Simulation summary

PBEsol run on YScCu2 (space group P4/mmm), (110) surface, 9.4 Å film finished: E_surf = 1.26 J m-2
HSE06 run on Al₃InP₄ (space group #115), mercury replacing aluminum (site 1 of 2), 1/12 substitution finished: substitution energy = 2.78 eV
PBEsol run on Ga₃In₃As₂Sb₄ (space group #8), neutral indium on the antimony site (next to 4 In), 36-atom simulation cell, with respect to the elemental phases (remark: doubtful) finished: defect formation energy = 1.17 eV
PBEsol run on Mn₄NbP₂(001) (space group #136), 3.6 Å thick finished: E_surf = 2.87 J m-2
HSEsol run on NbHf₄N₄(001) (space group #87), 4.5 Å thick finished: density of states N(E) averaged over approximately EF ± 0.2 eV = 0.464 states/eV per atom
PBEsol run on Ni₂Nb₃ (space group #139), neutral niobium monovacancy (14-fold site), Nb-rich environment, 25 atoms per supercell finished: defect formation energy = 2.66 eV
LDA run on Ni₂HfAs₂ (space group #164), copper replacing nickel, 1/12 substitution (remark: doubtful: it includes the strain energy of another functional's geometry) finished: substitution energy = 0.57 eV
r2SCAN run on Ag2Al (space group C2/c) finished: average volume per atom = 16.5 Å³/atom
LDA run on GaAgBr₂I₂ (space group #1), neutral gallium on the silver site, 30-atom simulation cell, with respect to the elemental phases (remark: doubtful: it includes the strain energy of another functional's geometry) finished: defect formation energy = -0.35 eV
PET-MAD-S 1.6 (machine-learned potential) run on BiIn₆Sb₂Se₃ (space group #12) finished: bulk modulus = 56 GPa
mBEEF run on CoSeBr (space group #12), atomically thin sheet, 4-layer slab finished: calculated Eg (direct) = 1.494 eV
SevenNet-l3i5 (machine-learned potential) run on RuCoGaGe (space group F-43m), Si substituting for Ga, 1 in 8 finished: substitution energy = -0.42 eV
PBEsol run on Ta₃TiO₆ (space group #148), chlorine replacing oxygen (4-fold site), 1/24 substitution finished: largest local magnetic moment (spin contribution) = 0.141 μB
HSE06 run on Cd₄MgS₅(100) (space group #119), 8.2 Å thick finished: average nearest-neighbor distance = 2.461 Å, separation of the film's two opposite outermost atomic planes = 6.601 Å, minimum nearest-neighbour distance = 2.378 Å
HSE06 run on Au₂ZnF₈ (space group #14), gallium replacing zinc, 1/4 substitution finished: calculated maximum bandgap in the neighbourhood of the Fermi energy = 3.110 eV, calculated energy of the lowest unoccupied state relative to the highest occupied state = 0.000 eV, total magnetic moment per cell = 1 μB, largest local magnetic moment (spin contribution) = 0.146 μB
r2SCAN run on MnCa₂I₆, copper replacing manganese in a sheet, 1/4 substitution finished: total magnetic moment per cell = 16 μB, largest local magnetic moment (spin contribution) = 4.665 μB
HSE06 run on KLaS2 (space group R-3m), (11-20) surface, 8.5 Å film finished: calculated E_gap = 3.49 eV; vs observed: KLaS2 (R-3m): band gap 3.82 eV (doped, band edge in photoluminescence excitation)
r2SCAN run on MgY2GeO6 (space group R-3), (11-20) surface, 8.1 Å film finished: electron affinity = 2.61 eV
PBEsol run on Pt₇ZnV (space group #44) finished: density of states N(E) averaged over approximately EF ± 0.4 eV = 0.754 states/eV per atom, VZn₈–VPt₈ mixing energy (I4/mmm endmembers as reference) = -107.2 meV atom⁻¹
r2SCAN run on CaSr₂BaSb₂O(100) (space group #107), 9.9 Å thick finished: average nearest-neighbor distance = 2.766 Å, separation of the film's two opposite outermost atomic planes = 8.029 Å, minimum nearest-neighbour distance = 2.244 Å
r2SCAN run on AlIrFeNb(110) (space group #216), 4.3 Å thick finished: E_surf = 2.13 J m-2
r2SCAN run on Cr₄W₃V (space group #123), titanium replacing vanadium, 1/4 substitution finished: density of states N(E) averaged over approximately EF ± 0.4 eV = 0.566 states/eV per atom
EAM (force field) run on PtPdNi2 (space group R-3m) (remark: without LO-TO splitting) finished: highest Γ-point phonon frequency = 258 cm-1
HSE06 run on Ga3Al2N2P3 (space group Cm), (010) surface, 5.3 Å film finished: electron affinity = 4.30 eV
r2SCAN run on Zn₈PtCa₃ (space group #166), indium replacing zinc (6-fold site), 1/32 substitution finished: unit-cell edge length a = 5.406 Å, unit-cell edge length c = 25.92 Å, doped-site bond distance d_avg, averaged over the 6 nearest neighbours = 2.736 Å, change in average atomic volume = 1.305 %
HISS run on BiMgBaH(100) (space group #129), 4.7 Å thick finished: calculated Eg (direct) = 1.749 eV
r2SCAN run on Ti2SbS (space group R3m), neutral Sb vacancy, 52-atom cell finished: average displacement of first-nearest-neighbor atoms away from the defect site = 0.094 Å, max. displacement of host atoms = 0.213 Å
r2SCAN+SOC run on Ni2AuSn4 (space group R-3m), Li substituting for Au, 1 in 4 finished: density of states N(E) averaged over approximately EF ± 0.4 eV = 0.352 states/eV per atom
PBEsol run on ScRhPt2 (space group C2/m) finished: average volume per atom = 15.1 Å³/atom
r2SCAN+rVV10 run on chromium selenide bromide (CrSeBr) (space group #156), neutral selenium monovacancy, 27-atom simulation cell finished: total magnetic moment per cell = 29 μB, largest local magnetic moment (spin contribution) = 3.442 μB
r2SCAN run on Pt₄RhTa₅ (space group #123), neutral platinum monovacancy (site 2 of 2), 40-atom simulation cell finished: density of states N(E) averaged over approximately EF ± 0.4 eV = 0.632 states/eV per atom
TM run on AlZr₄(001) (space group #87), 8.5 Å thick finished: density of states N(E) averaged over approximately EF ± 0.2 eV = 1.262 states/eV per atom